First-principles data

HLE17 gives the (110) face of bismuth niobate (BiNbO<sub>4</sub>) in Cmc2<sub>1</sub>, orthorhombic (7.6 Å thick) an E<sub>vac</sub> − E<sub>CBM</sub> of 5.6 eV.
r²SCAN+rVV10 predicts that TiCrC2 in P63/mmc has a DOS within ~0.4 eV of E<sub>F</sub> of 0.213 states/eV per atom.
HSEsol predicts that the (010) surface of Co2PtNi3 in Amm2 (6.4 Å film) (remark: doubtful: the run may have ended in a false, metastable or unconverged electronic or spin state) has a magnetization M of 1.2 μ_B/atom.
MS1 gives an In substitutional on Hg (InHg) in HgSrO<sub>2</sub> in R-3m, rhombohedral (substitution level 1/7) (remark: doubtful: it includes the strain energy of another functional's geometry) a substitutional energy of 0.4 eV.
r²SCAN+SOC predicts that the (11-20) MoTa<sub>2</sub>Ti<sub>6</sub> surface in P-3, trigonal (15.7 Å thick) has a work function φ of 3.5 eV.
DFT (r2SCAN) gives Pt<sub>3</sub>Ti<sub>3</sub>Ge<sub>2</sub>Si in Imm2, orthorhombic (remark: doubtful) a m<sub>e</sub>* of 0.56 mₑ.
hybrid DFT (HSE06) predicts that YLaPS in R3m, rhombohedral has a theoretical bandgap energy of 0.0 eV.
DFT (r2SCAN) predicts that the (010) InPt<sub>2</sub>Ca<sub>2</sub> surface in C2/c, monoclinic (8.5 Å thick) has a DOS within ~0.2 eV of E<sub>F</sub> of 0.424 states/eV per atom.
DFT-PBEsol gives the (001) surface of rock-salt InSe in Fm-3m (8.7 Å film) (remark: doubtful) a work function φ of 4.3 eV. In experiments on InSe (R3m), the work function is 4.5 eV ((001) face, XPS secondary-electron cutoff).
DFT-PBEsol predicts that a Ta substitutional on Mo (TaMo) in MoWSi<sub>2</sub> in P4mm, tetragonal (substitution level 1/8) has a DOS within ~0.4 eV of E<sub>F</sub> of 0.321 states/eV per atom.
r²SCAN+SOC predicts that a Sn substitutional on Sb (SnSb) in Ti<sub>6</sub>CSb in R-3, rhombohedral (substitution level 1/4) has a DOS within ~0.4 eV of E<sub>F</sub> of 0.727 states/eV per atom.
DFT (r2SCAN) predicts that the (100) surface of Ti2Ni2Al in P4/mbm (10.1 Å film) has a work function φ of 3.8 eV.
r²SCAN-L predicts that GaIn<sub>4</sub>As<sub>2</sub>Sb<sub>3</sub> in I-4m2, tetragonal has a theoretical energy separation between the highest filled and lowest empty states of 0.000 eV.
DFT-PBEsol gives the (100) Mo<sub>4</sub>W<sub>2</sub>TaTi<sub>2</sub> surface in C2/m, monoclinic (19.1 Å thick) a specific surface energy of 3.3 J/m^2.
hybrid DFT (HSE06) predicts that the (100) MgBa<sub>2</sub>S<sub>2</sub>I<sub>2</sub> surface in I4/mmm, tetragonal (7.4 Å thick) has a mean NN distance of 2.911 Å, a slab thickness between the outermost nuclei of 5.289 Å and a minimum distance between any two atoms of 2.416 Å.
hybrid DFT (HSE06) predicts that an Au substitutional on Hg (AuHg) in Zn<sub>2</sub>HgSe<sub>3</sub> in Cc, monoclinic (substitution level 1/6) has a theoretical width of the largest electronic gap close to E<sub>F</sub> of 1.017 eV and a theoretical energy separation between the highest filled and lowest empty states of 0.000 eV.
DFT (r2SCAN) predicts that In<sub>2</sub>F<sub>3</sub> in C2/m, monoclinic has a theoretical bandgap energy of 1.2 eV.
r²SCAN+SOC gives Ta substituting for Zr (8-fold site) in Zr5NiSb3 in P63/mcm (1 in 20) (remark: doubtful: it includes the strain energy of another functional's geometry) a substitutional energy of 1.3 eV.
DFT (r2SCAN) predicts that the (100) Nb<sub>2</sub>TaV<sub>2</sub>C<sub>5</sub> surface in C2/m, monoclinic (13.3 Å thick) has a specific surface energy of 3.1 J/m^2.
DFT (r2SCAN) predicts that an Ir substitutional on Al (IrAl) (6-fold site) in delta-Al<sub>3</sub>Pd<sub>2</sub> (substitution level 1/18) has a lattice constant a of 4.238 Å, a c of 5.137 Å, an average of the 6 shortest interatomic distances from the doping site of 2.639 Å and a volume change per atom of 0.567 %.
DFT (LDA) predicts that an Ir substitutional on Al (IrAl) in aluminum diboride (AlB<sub>2</sub>) in P6/mmm, hexagonal (substitution level 1/24) has a DOS within ~0.4 eV of E<sub>F</sub> of 0.140 states/eV per atom.
PBEsol+DMFT predicts that the (110) AgAuMn surface in I4mm, tetragonal (9.4 Å thick) has a theoretical bandgap energy of 0.0 eV.
r²SCAN+rVV10 predicts that a neutral vacancy on the Fe sublattice (VFe) in FeMo<sub>4</sub>Ta<sub>5</sub> in P4/mmm, tetragonal (40-atom simulation cell, with respect to the elemental phases) has a formation energy of 2.5 eV.
DFT (r2SCAN) gives the (110) surface of RuIr5 in P4/mmm (5.7 Å film) a specific surface energy of 3.2 J/m^2.
PET-OMAD-S (machine-learned potential) predicts that Cs4BeAs2 in R-3m has a volume per atom of 41 Å^3/atom.
DFT-PBEsol gives Al<sub>2</sub>CuRu in Fm-3m, cubic an elastic tensor component C<sub>44</sub> of 111.5 GPa and a Poisson's ratio from the Hill-averaged bulk and shear moduli of 0.354.
DFT (r2SCAN) predicts that In substituting for Cd (next to 3 S and 1 Te) in Cd2Zn4S3Te3 in P3m1 (1 in 8) has a lattice constant a of 4.180 Å, a c of 20.70 Å, an average of the 4 shortest interatomic distances from the doping site of 2.674 Å and a volume change per atom of 0.711 %.
DFT-PBEsol predicts that the (100) surface of YMoO3 in Pnma (5.9 Å film) (remark: not the ground state; doubtful) has an E<sub>vac</sub> − E<sub>CBM</sub> of 3.8 eV.
r²SCAN+rVV10 predicts that Mo<sub>2</sub>TaSe<sub>6</sub> in Cm, monoclinic has a DOS within ~0.2 eV of E<sub>F</sub> of 0.362 states/eV per atom.
hybrid DFT (HSE06) predicts that the (010) surface of Ca2N2I in C2/c (8.1 Å film) has a theoretical bandgap energy of 1.6 eV.
PET-OMat-S (machine-learned potential) gives AgNiCo<sub>2</sub> in I4/mmm, tetragonal a VRH shear modulus G of 51.18 GPa, a VRH Young's modulus of 138.7 GPa, an elastic tensor component C<sub>11</sub> of 195.9 GPa, an elastic tensor component C<sub>12</sub> of 164.7 GPa, an elastic tensor component C<sub>13</sub> of 127.0 GPa and an elastic tensor component C<sub>33</sub> of 209.6 GPa.
hybrid DFT (HSE06) gives a (110)-oriented film of Zr<sub>2</sub>ScMg (~9 Å thick) a work function φ of 3.5 eV.